Q: What does Stillinger-Weber (force field) give for CdZn4S2Se3 (R3m)?
A: The average volume per atom is 22.6 Å³ per atom.

Q: What does MACE-MPA-0 (machine-learned potential) give for Au3AlSbBi (P21/m)?
A: The average volume per atom is 22.7 Å³ per atom.

Task: estimate the PET-MAD-S 1.6 (machine-learned potential) result for SiGe3 (P3m1) (+1.5% biaxial strain in the (0001) plane).
Answer: average volume per atom 22.7 Å³ per atom

Experimentally, unstrained CuGaO2 (Pna21) has a volume of 11.90 Å³/atom (293 K, diffraction).
Task: estimate the HSE06 hybrid DFT result for CuGaO2 (Pna21) (-2.4% biaxial strain in the (010) plane).
Answer: average volume per atom 11.7 Å³ per atom

Q: What does PET-OMat-S+D3(BJ) (machine-learned potential) give for GaCuBeSe3 (Cm) (Cm configuration, 57% heteroatomic pairs)?
A: The average volume per atom is 19.9 Å³ per atom.

Q: What does OFR2 give for MgSc2Ir (P4/mmm) (-0.5% biaxial strain in the (110) plane)?
A: The average volume per atom is 20.0 Å³ per atom.

Task: estimate the EAM (force field) result for Mo4Ti5 (P-3m1) (ε_biax = -2.4% in the (10-10) plane).
Answer: average volume per atom 16.1 Å³ per atom

Task: estimate the r2SCAN meta-GGA result for BiLuSr2O6 (C2/m).
Answer: average volume per atom 14.7 Å³ per atom